Simulation summary

Formula  Space group  System  Theory  Remark  Result  observed
Ag1 F5 K2  P4/mmm, No. 123  -  HSE06  doubtful: it relaxed to a cell whose proportions differ from the given one's by over 8%  volume 19 Å³ per atom  -
S2 Te1  R-3m, No. 166  (0001)-plane biaxial strain: -3%, cell clamped out of plane  HSE06+D3  -  mean distance to the nearest neighbour 2.628 Å; shortest distance from S to its first shell of neighbours 2.628 Å; longest distance from S to its first shell of neighbours 2.628 Å  -
Mn1 Pb2  I4/mcm, No. 140  [110], [001] shear strain component = +3%  MS1  -  net magnetic moment 0.0 μB per atom  -
Cr2 Nb1 W1  Fm-3m, No. 225  -  r2SCAN  without LO-TO splitting  highest zone-center phonon frequency 287 cm⁻¹  -
Ba2LaNbO6  C2/m  +1% uniaxial strain along [100]  HSE06  -  calculated band gap 4.6 eV  -
As2 Ba3 N8 O6 P4  P-1, No. 2  uniaxial strain ε = +2.4% along [001]  HSE06  -  calculated band gap 5.3 eV  -
Co2 N1  Pnnm, No. 58  -  HSEsol  -  volume 8 Å³ per atom  volume 9.52 Å³/atom (diffraction)
CuGa3As2Te2  P-4m2  +1% biaxial strain in the (110) plane  GW (G0W0 from r2SCAN)  -  calculated band gap 0.6 eV  -
Al2 Nb1 Ti3  P-3m1, No. 164  -  r2SCAN  -  formation energy -0.4 eV per atom  -
W  Pm-3n, No. 223  (110)-plane biaxial strain: +2.4%, cell clamped out of plane  MS2  -  density of states within about 0.2 eV of the Fermi level 0.323 states/eV per atom  -
Lu1 O8 Y3  Cm, No. 8  -  r2SCAN  -  density 6.212 g/cm³; mean distance to the nearest neighbour 1.979 Å; lattice constant a 13.36 Å; lattice constant b 3.692 Å; lattice constant c 6.755 Å; β of the conventional cell 113.9 °  -
Hf1 La2 Mg1 O6  C2/m, No. 12  -  r2SCAN  -  static dielectric constant 33  -
S4 Sn1 Te1  P2/m, No. 10  -  PET-MAD-S 1.6+D3(BJ) (machine-learned potential)  -  lowest optical phonon at the zone centre (negative if imaginary) 73.81 cm⁻¹  -
In1 Li1 O6 Si2  C222, No. 21  -  PBEsol  -  lowest optical phonon at the zone centre (negative if imaginary) 49.33 cm⁻¹; mean electronic relative permittivity 2.637; long-wavelength refractive index (mean over directions) 1.624  -
Br2 Se2 Ti1  C2/m, No. 12  -  BEEF-vdW  -  lowest optical phonon at the zone centre (negative if imaginary) 51.65 cm⁻¹  -
B2 Ru3 Sc1  P6/mmm, No. 191  -  HSE06  -  bulk modulus 257 GPa  -
β-MoSi2  P6222, No. 180  [1-100], [0001] shear strain component = +5.4%  r2SCAN+D3(BJ)  -  energy relative to the unstrained cell 19.28 meV/atom; shear stress 8.712 GPa  -
Cd1 Ir1 Sr2  Cm, No. 8  -  optB88-vdW  -  density of states within about 0.2 eV of the Fermi level 0.716 states/eV per atom; mean Fermi velocity 3.820 10⁵ m/s  -
Ag1 K1 Se1  P4/nmm, No. 129  -  SG4  -  volume 25 Å³ per atom  volume 25.84 Å³/atom (diffraction)
Al2 In1  R-3m, No. 166  -  LDA  -  volume 22 Å³ per atom  -
K1 Li1 O1  I4/mmm, No. 139  -  PBEsol  -  bulk modulus 30 GPa  -
Ge1 Te2  Fdd2, No. 43  -1.5% (001) biaxial strain  PET-OMat-S+D3(BJ) (machine-learned potential)  without LO-TO splitting  highest zone-center phonon frequency 250 cm⁻¹  -
zinc blende HgSe  -  -  PET-OMat-S (machine-learned potential)  -  volume 31 Å³ per atom  volume 28.15 Å³/atom (diffraction)
As3 In5 P2  I-4m2, No. 119  -  PBEsol  without LO-TO splitting  highest zone-center phonon frequency 309 cm⁻¹  -